Calculated properties

(110) CoIrSiTi surface [F-43m, no. 216], d_slab = 6.3 Å by r²SCAN (remark: not the ground state) -> magnetization M 0.21 μB/atom
Ca2TiRh4As3 [P-4m2], Pb substituting for As (4-fold site), 1 in 9 by r²SCAN -> N(E) within ~0.4 eV of EF 0.612 states/eV per atom
(110) Br6Fr2Nb surface [Fm-3m, no. 225], d_slab = 3.8 Å by PET-MAD-S 1.6 (machine-learned potential) -> specific surface energy 0.18 J m-2
CGeSi2 [Cmm2, no. 35], V_C[0] defect (site 2 of 2), supercell size: 32 atoms, reference: pure elements by GGA-PBEsol -> defect formation enthalpy ΔHf 1.23 eV
(100) FeLaSi2 surface [Cmcm, no. 63], d_slab = 8.2 Å by optB88-vdW -> N(E) within ~0.2 eV of EF 0.775 states/eV per atom, electron spin polarization in an energy window around EF -24.42 %, maximum atom-resolved spin moment 1.866 μB
(101) Pb2SeTe surface [I41/amd, no. 141], d_slab = 11.2 Å by HISS -> calculated lowest direct bandgap 1.354 eV [measured: bulk PbSe0.5Te0.5 (alloy, Fm-3m): band gap 0.3 eV (300 K, optical gap)]
Mg2Si2Y [P4/mmm, no. 123], V_Y[0] defect, simulation box of 30 atoms by HSEsol -> N(E) within ~0.4 eV of EF 0.243 states/eV per atom
Co3Ru2, (001)-oriented film, thickness ≈ 13 Å, indexed as {110} in the underlying cubic cell, Ir substituted for the outermost Ru by vdW-DF-C09 -> calculated energy band gap 0.00 eV